Simulation summary

formula & space group & system & theory & remark & result & lab value \\
\hline
La$_3$Cu$_2$Zn$_7$ & C2/m & palladium at the copper position, 1 in 6 & DFT-r2SCAN & - & density of states within about 0.4 eV of the Fermi level 0.565 states/eV per atom & - \\
UPdIn & P$\bar{6}$2m & - & optB88-vdW & - & density of states within about 0.4 eV of the Fermi level 1.998 states/eV per atom; spin polarisation near the Fermi level 69.05 %; largest spin moment on one atom 2.205 μB & ordered moment = 1.5 μB (for U) \\
KNi$_2$Sb$_2$P$_2$ & Immm & aluminum at the nickel position, 12.5% Al & DFT-r2SCAN & - & density of states within about 0.4 eV of the Fermi level 0.360 states/eV per atom & - \\
W$_3$VS$_7$Se & P3m1 & neutral sulfur vacancy (site 6 of 7), 36-atom cell & DFT-r2SCAN & - & density of states within about 0.4 eV of the Fermi level 0.129 states/eV per atom; spin polarisation near the Fermi level -43.00 %; net spin moment of the cell 2.799 μB; largest spin moment on one atom 0.929 μB & - \\
Mo$_6$AgSe$_8$ Chevrel phase & - & neutral selenium vacancy (next to 4 Mo), 30-atom cell & vdW-DF & - & density of states within about 0.4 eV of the Fermi level 0.542 states/eV per atom & - \\
HfPtAl & P$\bar{6}$2c & scandium at the hafnium position, 1 in 12 & DFT-PBEsol & - & density of states within about 0.4 eV of the Fermi level 0.421 states/eV per atom & - \\
Zr$_2$AgIn & I4/mmm & lead at the indium position, 1 in 8 & DFT-r2SCAN & - & density of states within about 0.4 eV of the Fermi level 0.904 states/eV per atom & - \\
YMnVSi$_2$ & I$\bar{4}$m2 & - & rMS-RPBEl & doubtful & density of states within about 0.4 eV of the Fermi level 0.509 states/eV per atom; spin polarisation near the Fermi level -14.73 %; largest spin moment on one atom 2.871 μB & - \\
Sc$_2$FeSi$_2$ & C2/m & lead at the silicon position (3-fold site), 1 in 12 & DFT-r2SCAN & - & density of states within about 0.4 eV of the Fermi level 0.617 states/eV per atom & - \\
Sb$_8$Te$_3$ & C2/m & - & r²SCAN+D3(BJ) & - & density of states within about 0.4 eV of the Fermi level 0.157 states/eV per atom & - \\
MgCd$_2$Y$_3$PtCu$_2$ & Amm2 & - & DFT (LDA) & - & density of states within about 0.4 eV of the Fermi level 0.826 states/eV per atom & - \\
Ru$_4$Al$_3$B$_2$ & P4/mmm & neutral aluminum vacancy (next to 8 Ru), 36-atom cell & DFT-r2SCAN & - & density of states within about 0.4 eV of the Fermi level 0.397 states/eV per atom & - \\
NpPd$_2$Si$_2$ & I4/mmm & zinc at the silicon position, 1 in 10 & DFT (LDA) & not the ground state & density of states within about 0.4 eV of the Fermi level 1.775 states/eV per atom; spin polarisation near the Fermi level 62.55 %; net spin moment of the cell 19.1 μB; largest spin moment on one atom 3.422 μB & - \\
Cu6Zn5Ge & P2/m & Ni substituting for Cu (next to 4 Cu, 2 Ge and 6 Zn), 1 in 12 & DFT-r2SCAN & - & density of states within about 0.4 eV of the Fermi level 0.239 states/eV per atom & - \\
Zr2WMo3 & R-3m & - & vdW-DF3-opt1 & - & density of states within about 0.4 eV of the Fermi level 0.617 states/eV per atom & - \\
Mg$_6$Y$_6$PdPtAg$_2$Al$_2$ & P$\bar{6}$ & - & HSEsol & - & density of states within about 0.4 eV of the Fermi level 0.516 states/eV per atom & - \\